Computed values

Ge2InSbTe5 [P3m1, No. 156], As_Te center (site 3 of 5), site fraction 1/20 by r²SCAN+rVV10 => DOS within ~0.4 eV of EF 0.244 states/eV per atom
ordered Ga0.5Al0.5P0.5As0.5 [P3m1, No. 156], neutral P_As center, calculated in a cell of 36 atoms by r2SCAN => mean outward displacement of first-shell atoms from the defect site -0.059 Å, displacement d_max of the most displaced host atom 0.066 Å
Li2Mg [Cmcm], neutral Li-on-Mg antisite, 36-atom cell by r2SCAN => DOS within ~0.4 eV of EF 0.454 states/eV per atom
Se7S [I4/mmm, No. 139] by r²SCAN+rVV10 => DOS within ~0.4 eV of EF 0.523 states/eV per atom
ordered In0.25Ga0.75Se [P3m1, No. 156], neutral V_Se center (site 4 of 4), calculated in a cell of 32 atoms by HSE06@PBE (remark: doubtful) => calculated max. energy gap near EF 0.616 eV
(001)-oriented α-cristobalite SiO2 surface, t_film = 7.0 Å by PBEsol => E_vac − E_CBM 4.6 eV [lab value: SiO2 (phase not stated): electron affinity = 0.9 eV]
(11-20)-oriented NaAgClBr surface [R3m, No. 160], t_film = 8.1 Å by PBEsol => surface energy 0.3 J/m^2
K3TaO8 [I-42m, No. 121], Ti_Ta center, site fraction 1/4 by r2SCAN => calculated max. energy gap near EF 3.075 eV, calculated HOMO-LUMO gap 0.116 eV
MgZn5O6 [P3m1, No. 156], P_O center (site 2 of 6), site fraction 1/18 by PBE => calculated max. energy gap near EF 0.285 eV, calculated HOMO-LUMO gap 0.000 eV
Th2SbN2 [I4/mmm, No. 139], -2% biaxial strain in the (001) plane by PBEsol => DOS within ~0.4 eV of EF 0.242 states/eV per atom
β-SrSi2 [I41/amd] by PBEsol => DOS within ~0.4 eV of EF 0.292 states/eV per atom
wurtzite CdTe [P63mc], (10-10) surface, 4.0 Å film by LDA => calculated energy gap 1.7 eV [lab value: CdTe (wurtzite, P63mc): band gap = 1.53 eV (nanostructure, micro-photoluminescence)]